When copper dialuminide (No. 225) (fixed AuAl2 cell) is calculated with PBEsol, the average DOS within approximately ±0.2 eV of the Fermi level is 0.322 states/eV per atom, the Fermi velocity averaged over the Fermi surface is 10.73 10⁵ m/s, the directionally averaged bare plasma frequency is 7.658 eV and the mean ρ0 × λ over crystal directions is 9.818 10⁻¹⁶ Ω m².
We ran PBE on B32 LiCd and found that its average DOS within approximately ±0.2 eV of the Fermi level is 0.333 states/eV per atom and its Fermi velocity averaged over the Fermi surface is 10.26 10⁵ m/s.
We ran PBE on A15 V3Si (Pm-3n) and found that its average DOS within approximately ±0.2 eV of the Fermi level is 1.484 states/eV per atom.
We ran PBEsol on AuCu3-type YPt3 (ε_biax = +2% in the (001) plane, all other strains zero) and found that its average DOS within approximately ±0.2 eV of the Fermi level is 0.724 states/eV per atom, its Fermi velocity averaged over the Fermi surface is 3.907 10⁵ m/s, its directionally averaged bare plasma frequency is 4.822 eV, its in-plane Drude plasma frequency is 4.791 eV, its c-axis Drude plasma frequency is 4.885 eV and its mean ρ0 × λ over crystal directions is 10.77 10⁻¹⁶ Ω m².
When alpha-zirconium (No. 194) is calculated with PW91, the average DOS within approximately ±0.2 eV of the Fermi level is 1.030 states/eV per atom, the directionally averaged bare plasma frequency is 3.967 eV, the in-plane Drude plasma frequency is 3.808 eV, the c-axis Drude plasma frequency is 4.267 eV, the mean ρ0 × λ over crystal directions is 13.45 10⁻¹⁶ Ω m² and the resistivity–mean free path product in the basal plane is 15.92 10⁻¹⁶ Ω m².
We ran PBE on hcp lutetium and found that its average DOS within approximately ±0.2 eV of the Fermi level is 1.699 states/eV per atom and its Fermi velocity averaged over the Fermi surface is 3.047 10⁵ m/s.
When Cd3 Pd2 (No. 164) is calculated with PBEsol, the average DOS within approximately ±0.2 eV of the Fermi level is 0.382 states/eV per atom, the Voigt–Reuss–Hill shear modulus is 24.39 GPa, the VRH Young's modulus is 67.77 GPa, the second-order elastic constant C11 is 138.4 GPa, the second-order elastic constant C12 is 91.96 GPa and the second-order elastic constant C13 is 67.44 GPa.
We ran PBE on In (I4/mmm) (at 1.5 GPa) and found that its average DOS within approximately ±0.2 eV of the Fermi level is 0.459 states/eV per atom, its Fermi velocity averaged over the Fermi surface is 14.74 10⁵ m/s, its directionally averaged bare plasma frequency is 10.40 eV, its in-plane Drude plasma frequency is 10.53 eV, its c-axis Drude plasma frequency is 10.12 eV and its mean ρ0 × λ over crystal directions is 7.218 10⁻¹⁶ Ω m². In the lab, In (I4/mmm) at ambient pressure shows a plasma energy of 10.9 eV (unrestricted Drude plus two-Lorentz fit).